DFT results

Within mTASK, orthorhombic Ag2 Si1 Te3 in Cmc21 is found to have a hole mass (harmonic mean over directions) of 0.529 m_e.
Within LDA, a neutral In antisite on the Co site (In_Co) in trigonal Co2 In3 Zr3 in P31m (24-atom simulation cell, with respect to the elemental phases) (remark: doubtful: it includes the strain energy of another functional's geometry) is found to have a formation energy of 0.3 eV.
N substituting for S (site 6 of 8) in Hf5S8Se2 in P3m1 (1 in 24) was studied in r²SCAN+D3(BJ), where its computed gap between filled and empty levels equals 0.000 eV.
A Co atom occupying a Cu lattice site (Co_Cu) (site 1 of 2) in orthorhombic Cu3 O5 Sr2 in Cmmm (site fraction 1/12) was studied in r²SCAN, where its largest spin moment on one atom equals 2.350 μB.
Within GGA-PBEsol, a neutral Al-on-Cu antisite (next to 1 Al, 3 Co and 8 Cu) in Co2PtCu12Al in C2/m (32-atom cell, from the pure elements) is found to have a formation energy of -1.0 eV.
A neutral Cu vacancy (V_Cu) in tetragonal Al2 Cu1 Pt3 in P4/mmm (24-atom simulation cell, with respect to the elemental phases) was studied in MACE-MPA-0 (machine-learned potential), where its formation energy equals 0.9 eV.
hexagonal Ba1 In1 Rh2(10-10) in P63/mmc (8.0 Å thin film) was studied in r²SCAN+D3(BJ)-ATM, where its surface energy equals 1.4 J/m².
δ′-NbN was studied in GGA-PBEsol, where its density of states within about 0.4 eV of the Fermi level equals 0.216 states/eV per atom.
YIn3Ir4O14 in R-3m was studied in SevenNet-l3i5 (machine-learned potential), where its formation energy equals -1.4 eV per atom.
Within MS2, a Mg atom occupying a Na lattice site (Mg_Na) in rhombohedral Ag1 F6 Na1 in R-3 (site fraction 1/4) (remark: doubtful: it includes the strain energy of another functional's geometry) is found to have a substitution energy of -3.5 eV.
Within HSE, a Pb atom occupying a Sb lattice site (Pb_Sb) (next to 2 Se and 4 Te) in monoclinic Ge2 Sb2 Se1 Te4 in Cm (site fraction 1/8) (remark: doubtful) is found to have a computed widest gap near the Fermi level of 0.380 eV and a computed gap between filled and empty levels of 0.000 eV. Measurements on Ge2 Sb2 Se1 Te4 (alloy, R-3m) find a band gap of 0.59 eV (film, FTIR reflectance and ellipsometry).
Within HSE, the (100) surface of Ta6CrRu in I4/mmm (8.9 Å film) is found to have a computed band gap of 0.0 eV.
In substituting for Nb in palmierite-type Ba3Nb2O8 in R-3m (1 in 4) was studied in GGA-PBEsol, where its net spin moment of the cell equals 2 μB and its largest spin moment on one atom equals 0.497 μB.
rhombohedral ordered InP0.25As0.75(11-20) in R-3m (5.9 Å thin film) was studied in GGA-PBEsol, where its density of states within about 0.2 eV of the Fermi level equals 0.753 states/eV per atom.
orthorhombic Mg2 O3 Zn1(100) in Cmc21 (14.7 Å thin film) was studied in SCAN, where its ionization potential equals 5.7 eV.
Within HSE, the (100) surface of CdHg4S2Se3 in I-4m2 (6.4 Å film) is found to have a computed band gap of 1.5 eV.
tetragonal Hf4 Pd1(110) in I4/mmm (4.5 Å thin film) was studied in MACE-MPA-0 (machine-learned potential), where its surface energy equals 1.5 J/m².
The (100) surface of MnAuAg in I4mm (8.3 Å film) was studied in WC, where its work function equals 4.2 eV.
tetragonal Al1 Cd1 Cu1 Hg1 S4 in I-4 was studied in r²SCAN, where its bulk modulus equals 72 GPa.
Within r²SCAN+D3(BJ), tetragonal Ag4 Sc5 Zn1 in P4/mmm is found to have a density of states within about 0.2 eV of the Fermi level of 0.710 states/eV per atom.
Within r²SCAN, a neutral N vacancy (V_N) (next to 3 Al and 3 Sc) in monoclinic Al2 In1 N6 Sc3 in C2/m (36-atom simulation cell, with respect to the elemental phases) is found to have a formation energy of 4.5 eV.
Within MS1, tetragonal At6 Rb2 Te1(101) in I4/m (13.5 Å thin film) is found to have an electron affinity of 4.2 eV.
Within GGA-PBEsol, monoclinic Ni3 Ti2 in C2/m is found to have a volume of 12 Å³ per atom.
MgAg2SnSe4 in I-42m was studied in PBEsol+D3, where its formation energy equals -0.4 eV per atom.
Within r²SCAN, a neutral Nb vacancy (next to 12 Co and 4 Nb) in Nb3Co8Al in P3m1 (36-atom cell) is found to have a mean outward shift of the defect site's first shell of neighbours of -0.046 Å and a largest shift of a host atom of 0.197 Å.
Within optB88-vdW, Ge substituting for In (site 1 of 3) in YSc2In3N6 in Pmm2 (1 in 6) (remark: doubtful: it includes the strain energy of another functional's geometry) is found to have a substitution energy of 1.0 eV.
monoclinic As9 S5 Se1 in Cm was studied in rev-vdW-DF2, where its formation energy equals -0.1 eV per atom.
A neutral Pd antisite on the Sn site (Pd_Sn) in hexagonal Pd1 Sn1 Zr1 in P63/mmc (36-atom simulation cell, with respect to the elemental phases) was studied in PET-MAD-S 1.6 (machine-learned potential), where its formation energy equals -0.2 eV.
monoclinic Sc2 Te3(010) in C2/c (6.1 Å thin film) was studied in HSE, where its mean distance to the nearest neighbour equals 2.777 Å, its distance between the film's outermost nuclei equals 4.198 Å and its shortest distance between two atoms equals 2.709 Å.
Within GGA-PBEsol, a Mo atom occupying a Nb lattice site (Mo_Nb) in monoclinic Al9 Nb1 Ti1 W1 in Cm (site fraction 1/5) is found to have a density of states within about 0.4 eV of the Fermi level of 0.294 states/eV per atom.
Within r²SCAN, monoclinic O3 Sr1 Zr1(001) in C2/c (8.3 Å thin film) is found to have an electron affinity of 2.0 eV.
monoclinic Hf1 O4 V1 in P2/c was studied in LDA+SOC, where its computed band gap equals 0.0 eV.